{"formula": "V2TaMoO8", "sg": "Cmmm", "xc": "BLYP", "net magnetic moment [μB/atom]": 0.39}
{"formula": "calcium lanthanum nickel oxide (CaLaNi2O5)", "sg": "P4/mmm", "xc": "PBE+U", "net magnetic moment [μB/atom]": 0.00}
{"formula": "Mn2AsPS6", "case": "ultrathin sheet", "xc": "PBEsol", "net magnetic moment [μB/atom]": 0.40}
{"formula": "lanthanum iron aluminum oxide (La3FeAl2O9)", "sg": "P4/mmm", "xc": "PBE", "net magnetic moment [μB/atom]": 0.16}
{"formula": "chromium monoarsenide (CrAs)", "sg": "P63/mmc", "xc": "SCAN", "net magnetic moment [μB/atom]": 1.49, "observed": "CrAs (zincblende, F-43m): saturation moment per atom = 1.5 μB (film, 300 K, epitaxial on GaAs(001), field in plane, SQUID magnetometry)"}
{"formula": "molybdenum rhenium sulfide (MoReS4)", "sg": "P-6m2", "xc": "r2SCAN+rVV10", "net magnetic moment [μB/atom]": 0.15}
{"formula": "manganese vanadium oxide (MnVO4)", "sg": "Cmcm", "case": "uniaxially strained by +3% along [100], zero transverse strain", "xc": "LDA", "net magnetic moment [μB/atom]": 0.34}
{"formula": "TiYLu2O6", "sg": "R32", "xc": "PBEsol", "net magnetic moment [μB/atom]": 0.10}
{"formula": "Gd2NClI2", "sg": "P-4m2", "xc": "PBEsol", "net magnetic moment [μB/atom]": 2.33}
{"formula": "lithium iron fluoride (Li4FeF7)", "sg": "F-43m", "xc": "PBE", "net magnetic moment [μB/atom]": 0.42}
{"formula": "Co-Ni-Cu-Hg compound Co3NiCu3Hg", "sg": "P-6m2", "xc": "LAK", "net magnetic moment [μB/atom]": 0.78}
{"formula": "Ti2CrCN2", "sg": "P-3m1", "xc": "r2SCAN+rVV10", "net magnetic moment [μB/atom]": 0.41}
{"formula": "bismuth thallium cobalt oxide (BiTlCo2O6)", "sg": "P4mm", "xc": "r2SCAN", "net magnetic moment [μB/atom]": 0.00}
{"formula": "Ta3FeS6", "sg": "P6322", "case": "-1.5% uniaxial strain along [0001], other dimensions held", "xc": "PBEsol", "net magnetic moment [μB/atom]": 0.04}
{"formula": "barium monoferrite (BaFe2S4)", "sg": "I4/m", "case": "uniaxial [100] strain of +1%", "xc": "LDA", "net magnetic moment [μB/atom]": 0.00}
{"formula": "barium ruthenium tantalum oxide (Ba2RuTaO6)", "sg": "P4/mmm", "xc": "LAK", "net magnetic moment [μB/atom]": 0.10}
{"formula": "KVOSe", "sg": "Pmm2", "xc": "r2SCAN", "net magnetic moment [μB/atom]": 0.50}
{"formula": "Ni-Co-In compound NiCoIn", "sg": "P3m1", "xc": "LDA", "net magnetic moment [μB/atom]": 0.41}
{"formula": "Fe-Pt-Ni compound FePt2Ni", "sg": "P4/mmm", "xc": "PBE", "net magnetic moment [μB/atom]": 1.21}
{"formula": "strontium titanium manganese oxide (Sr2TiMnO6)", "sg": "P4/mmm", "case": "+1.5% shear deformation between [110] and [001]", "xc": "LDA", "remark": "not the ground state", "net magnetic moment [μB/atom]": 0.30}
{"formula": "calcium indium cobalt oxide (Ca2InCoO5)", "sg": "Cc", "xc": "PBE+U", "net magnetic moment [μB/atom]": 0.00}
{"formula": "Co-Au-Cu-In compound CoAuCuIn", "sg": "F-43m", "case": "-3.6% biaxial (110) strain at constant perpendicular cell length", "xc": "LDA", "remark": "doubtful", "net magnetic moment [μB/atom]": 0.00}
{"formula": "Lu5Fe2B2C5", "sg": "Cmmm", "xc": "PBE", "net magnetic moment [μB/atom]": 0.00}
{"formula": "Cd3Mn2O7", "sg": "I4/mmm", "xc": "PBE+U", "net magnetic moment [μB/atom]": 0.00}
{"formula": "ZnCo2Ge", "sg": "Fm-3m", "xc": "PBEsol", "net magnetic moment [μB/atom]": 0.00}
{"formula": "ZrMn6Ga2Sn4", "sg": "P6/mmm", "xc": "PBE", "net magnetic moment [μB/atom]": 0.00}
{"formula": "Li3Mn3SbO8", "sg": "C2/m", "xc": "LAK", "net magnetic moment [μB/atom]": 0.20}
{"formula": "NbMnB2", "sg": "Amm2", "case": "spins alternating (100) planes", "xc": "PBE", "net magnetic moment [μB/atom]": 0.00}
{"formula": "cubic double perovskite barium iron molybdenum oxide", "case": "4 GPa", "xc": "PBE", "net magnetic moment [μB/atom]": 0.40, "observed": "Ba2FeMoO6 (Fm-3m) at ambient pressure: saturation moment per atom = 0.39 μB (powder, 5 K, SQUID magnetometry at 5 T)"}
{"formula": "CoNiBr4", "case": "sheet, +2.25% biaxial strain in its plane", "xc": "HSE06", "net magnetic moment [μB/atom]": 0.83}
{"formula": "Eu-Pd-Sn compound EuPd2Sn2", "sg": "P4/nmm", "case": "+1.5% biaxial strain parallel to (100)", "xc": "PBEsol", "net magnetic moment [μB/atom]": 1.38}
{"formula": "Rh-Co-Pt compound RhCoPt2", "sg": "C2/m", "case": "uniaxially strained by +2% along [001], zero transverse strain", "xc": "PBEsol", "net magnetic moment [μB/atom]": 0.77}